Simulation summary

Cd4SnBi7 [P2, monoclinic] by r2SCAN meta-GGA → volume 33.0 Å³/atom
Na4LiB3O6 [Im-3m] by DFT (PBE) → volume 13.5 Å³/atom
LiBeN [R3m] by r²SCAN+rVV10 → volume 8.1 Å³/atom [lab value: LiBeN (P21/c): volume = 8.58 Å³/atom (diffraction)]
AlBO3 [C2/c, monoclinic] by r2SCAN meta-GGA → volume 7.5 Å³/atom [lab value: AlBO3 (R-3c): volume = 7.91 Å³/atom (diffraction)]
alpha-RbN3 [I4/mcm, tetragonal] by r²SCAN+rVV10 → volume 18.0 Å³/atom
SrZrF6 [P42/m] by r2SCAN meta-GGA → volume 15.2 Å³/atom
PbFeF7 [Cmcm, orthorhombic] by r²SCAN+U → volume 14.2 Å³/atom
KCr3S5 [C2/m, monoclinic] by r2SCAN meta-GGA → volume 19.5 Å³/atom
Cu2MoI2Cl3 [Amm2, orthorhombic] by r²SCAN+rVV10 → volume 25.8 Å³/atom
SrCuMn2O6 [Cmmm, orthorhombic] by r²SCAN+U → volume 10.8 Å³/atom
SrLaO2F [P3m1, trigonal] by HSE06 hybrid DFT → volume 17.0 Å³/atom
Zr2ZnGa7 [Imm2], no spin by DFT (PBE) → volume 18.0 Å³/atom
Dy5Pd2Bi [I4/mcm, tetragonal] by DFT (PBE) → volume 26.3 Å³/atom
KAl(CO3)2 [P-3m1, trigonal] by r²SCAN+rVV10 → volume 13.5 Å³/atom
lanarkite-type Pb2MoO5 by r2SCAN meta-GGA → volume 17.5 Å³/atom [lab value: volume = 17.19 Å³/atom (293 K, diffraction)]
OsB2 [R-3m, rhombohedral] by r2SCAN meta-GGA → volume 9.0 Å³/atom [lab value: OsB2 (Pmmn): volume = 9.18 Å³/atom (diffraction)]